{"compound": "cubic thorium hexaboride (ThB6)", "space_group": "Pm-3m", "method": "r2SCAN meta-GGA", "volume [A^3/atom]": 9.9, "expt.": "volume = 9.94 Å³/atom (diffraction)"}
{"compound": "cubic perovskite sodium magnesium fluoride", "method": "HSE06@PBE", "calculated direct band gap [eV]": 8.680}